{"formula": "Cs3Br2I", "sg": "P-3m1, no. 164", "xc": "WC", "formation energy from the elements [eV per atom]": -1.8}
{"formula": "Cd4SnS5", "sg": "I4/mmm, no. 139", "xc": "DFT (PBEsol)", "formation energy from the elements [eV per atom]": -0.5}
{"formula": "orthorhombic MgSiN2", "sg": "Pna21", "xc": "optB88-vdW", "formation energy from the elements [eV per atom]": -1.5}
{"formula": "SrGe2Br6", "sg": "C2/m, no. 12", "xc": "SCAN+rVV10", "formation energy from the elements [eV per atom]": -1.3}
{"formula": "Nb4N4S3O", "sg": "P1, no. 1", "xc": "r2SCAN+D3(BJ)-ATM", "formation energy from the elements [eV per atom]": -1.2}
{"formula": "Ru5RhAl6", "sg": "P4/mmm, no. 123", "xc": "r2SCAN meta-GGA", "formation energy from the elements [eV per atom]": -0.8}
{"formula": "FeGa2Te4", "sg": "P-42m, no. 111", "xc": "HSE06 hybrid DFT", "remark": "not the ground state", "formation energy from the elements [eV per atom]": -0.4}
{"formula": "MgBePH", "sg": "P3m1", "xc": "HSE06 hybrid DFT", "formation energy from the elements [eV per atom]": -0.4}
{"formula": "tetragonal SiS2", "expt.": "SiS2 (Ibam): formation enthalpy = -250.6 kJ/mol, or -0.8658 eV/atom (298 K)", "xc": "RPA@r2SCAN", "formation energy from the elements [eV per atom]": -0.9}
{"formula": "ZrPtGe", "sg": "F-43m", "xc": "DFT (PBEsol)", "formation energy from the elements [eV per atom]": -1.0}
{"formula": "Zr2TaC3", "sg": "Immm, no. 71", "xc": "r2SCAN meta-GGA", "formation energy from the elements [eV per atom]": -1.0}
{"formula": "In3AlN3As", "sg": "Pm", "xc": "r2SCAN meta-GGA", "formation energy from the elements [eV per atom]": -0.2}
{"formula": "Mg3ZnZr4Bi4", "sg": "I4mm, no. 107", "xc": "PET-OMat-S (machine-learned potential)", "formation energy from the elements [eV per atom]": -0.3}
{"formula": "Cd4SnTe5", "sg": "I4/mmm, no. 139", "xc": "optB86b-vdW", "remark": "doubtful: it includes the strain energy of another functional's geometry", "formation energy from the elements [eV per atom]": -0.3}
{"formula": "AgHg2InSe4", "sg": "Cm, no. 8", "xc": "PET-OMat-S (machine-learned potential)", "formation energy from the elements [eV per atom]": -0.3}
{"formula": "Ta2W2CN3", "sg": "P3m1, no. 156", "xc": "r2SCAN meta-GGA", "formation energy from the elements [eV per atom]": -0.7}
{"formula": "MgZnGa", "sg": "P63/mmc", "xc": "DFT (PBEsol)", "formation energy from the elements [eV per atom]": -0.1}
{"formula": "Ba2AuP", "sg": "Fm-3m", "xc": "PET-OMAD-S (machine-learned potential)", "formation energy from the elements [eV per atom]": -0.8}
{"formula": "ZnSnAsSb", "sg": "Cc, no. 9", "xc": "BEEF-vdW", "remark": "doubtful: it includes the strain energy of another functional's geometry", "formation energy from the elements [eV per atom]": -0.1}
{"formula": "Cu3Ti-type Cu3Sn", "expt.": "formation enthalpy = -32.8 kJ/mol (orthorhombic Cu3Ti type)", "xc": "r2SCAN meta-GGA", "formation energy from the elements [eV per atom]": 0.0}
{"formula": "La6Al2O", "sg": "Fm-3m, no. 225", "xc": "r2SCAN+rVV10", "formation energy from the elements [eV per atom]": -0.8}
{"formula": "RbLaSe2", "sg": "P-3m1, no. 164", "xc": "WC", "formation energy from the elements [eV per atom]": -1.8}
{"formula": "Ca3Sb2S4Te2", "sg": "R-3m, no. 166", "xc": "r2SCAN+rVV10", "formation energy from the elements [eV per atom]": -1.5}
{"formula": "KNaH4N2", "sg": "Pm, no. 6", "xc": "PET-OMAD-S (machine-learned potential)", "formation energy from the elements [eV per atom]": -0.4}
{"formula": "RhBiSe", "sg": "P2_13, no. 198", "xc": "DFT (PBEsol)", "formation energy from the elements [eV per atom]": -0.4}
{"formula": "In2GeS", "sg": "I-42d, no. 122", "xc": "PET-OMAD-S+D3(BJ) (machine-learned potential)", "formation energy from the elements [eV per atom]": -0.2}
{"formula": "InGa4N5", "sg": "R3m, no. 160", "xc": "PET-MAD-S 1.6+D3(BJ) (machine-learned potential)", "formation energy from the elements [eV per atom]": -0.6}
{"formula": "Ag4Zn2SnGeS8", "sg": "P1, no. 1", "xc": "DFT (PBEsol)", "formation energy from the elements [eV per atom]": -0.4}
{"formula": "Sc3Mo", "sg": "Immm", "xc": "r2SCAN+SOC", "formation energy from the elements [eV per atom]": 0.2}
{"formula": "YBr3", "sg": "R-3, no. 148", "expt.": "formation enthalpy = -845.6 kJ/mol (298 K, solution calorimetry in 4 N HX)", "xc": "PET-OMat-S (machine-learned potential)", "remark": "doubtful: it includes the strain energy of another functional's geometry", "formation energy from the elements [eV per atom]": -2.1}
{"formula": "TbGeBi", "sg": "Cmcm, no. 63", "xc": "SevenNet-l3i5 (machine-learned potential)", "formation energy from the elements [eV per atom]": -0.6}
{"formula": "SrAg2PbS4", "sg": "I-42m, no. 121", "xc": "PET-OMat-S (machine-learned potential)", "formation energy from the elements [eV per atom]": -0.6}